Q: What does DFT-PBEsol give for a neutral Al-on-Ti antisite in TiFe<sub>3</sub>Al<sub>2</sub> in P4/mmm, No. 123 (relative to the pure elements, supercell of 24 atoms)?
A: The defect formation energy is 0.17 eV.

Task: estimate the DFT-HSE06 result for VPd<sub>3</sub> in P6<sub>3</sub>/mmc, No. 194 (remark: doubtful: the cells may be in different spin or electronic states, so their differences needn't come from the stated change).
Answer: D(E) averaged from about 0.2 eV below to about 0.2 eV above E<sub>F</sub> 0.502 states/eV per atom, spin polarization ratio near the Fermi energy 51.48 % and largest atomic spin magnetic moment 2.088 μB

Task: estimate the DFT-HSE06 result for Ni substituting for Cu in spinel GeCu2O4 in I41/amd (1 in 8) (remark: not the ground state).
Answer: lattice parameter a 5.609 Å, cell parameter along the c axis 9.393 Å, mean dopant-site bond length (CN = 4) 2.001 Å and relative change in mean atomic volume -3.384 %

Q: What does DFT-PBEsol give for Sc<sub>6</sub>Zn<sub>5</sub>Si (010) in Cmmm, No. 65 (14.0 Å thick film)?
A: The D(E) averaged from about 0.2 eV below to about 0.2 eV above E<sub>F</sub> is 0.931 states/eV per atom.

Q: What does DFT-PBEsol give for the (100) surface of SrMnIrP2 in I-4m2 (5.9 Å film)?
A: The D(E) averaged from about 0.2 eV below to about 0.2 eV above E<sub>F</sub> is 0.614 states/eV per atom, the spin polarization ratio near the Fermi energy is -25.00 % and the largest atomic spin magnetic moment is 2.273 μB.

Q: What does r2SCAN+rVV10 give for MgScS<sub>2</sub> in R-3m, No. 166?
A: The D(E) averaged from about 0.2 eV below to about 0.2 eV above E<sub>F</sub> is 0.416 states/eV per atom and the mean carrier speed at the Fermi energy is 4.700 10⁵ m/s.

Q: What does r2SCAN+SOC give for Lu<sub>2</sub>Cu<sub>2</sub>In (101) in P4/mbm, No. 127 (9.8 Å thick film) (remark: doubtful: it includes the strain energy of another functional's geometry)?
A: The surface energy per unit area is 1.46 J m-2.

Task: estimate the DFT-HSE06 result for a neutral vacant La site (site 2 of 2) in LaAlGe in P6<sub>3</sub>/mmc, No. 194 (relative to the pure elements, supercell of 48 atoms) (remark: doubtful: it includes the strain energy of another functional's geometry).
Answer: defect formation energy 3.35 eV

Task: estimate the DFT-HSE06 result for InAs in P4<sub>2</sub>/mnm, No. 136.
Answer: calculated E<sub>gap</sub> 0.47 eV
Measurements on InAs (zinc blende, F-43m) find a band gap of 0.42 eV.

Task: estimate the PET-MAD-S 1.6 (machine-learned potential) result for In<sub>3</sub>AsS<sub>2</sub> (010) in Immm, No. 71 (11.1 Å thick film).
Answer: surface energy per unit area 0.30 J m-2

Task: estimate the DFT-HSE06 result for NbVC in C2/m, No. 12 (remark: doubtful: it includes the strain energy of another functional's geometry).
Answer: enthalpy of formation -0.55 eV/atom

Q: What does MACE-MPA-0 (machine-learned potential) give for ZnInLaTe2Se in No. 6?
A: The enthalpy of formation is -0.93 eV/atom.

Q: What does r2SCAN+SOC give for Hf<sub>2</sub>Ti<sub>3</sub>Al<sub>2</sub>C<sub>3</sub> in R-3m, No. 166?
A: The D(E) averaged from about 0.4 eV below to about 0.4 eV above E<sub>F</sub> is 0.307 states/eV per atom.

Task: estimate the TASK result for TaPd<sub>14</sub>Cu in P4/mmm, No. 123.
Answer: D(E) averaged from about 0.4 eV below to about 0.4 eV above E<sub>F</sub> 0.896 states/eV per atom

Q: What does DFT (LDA) give for a sheet of Ga2TeSe in C2/m (2 layers)?
A: The ionization potential is 5.39 eV.

Q: What does DFT-PBEsol give for a neutral vacant Al site (site 3 of 3) in TiRh<sub>6</sub>Al<sub>5</sub> in Cmmm, No. 65 (relative to the pure elements, supercell of 36 atoms)?
A: The defect formation energy is 2.13 eV.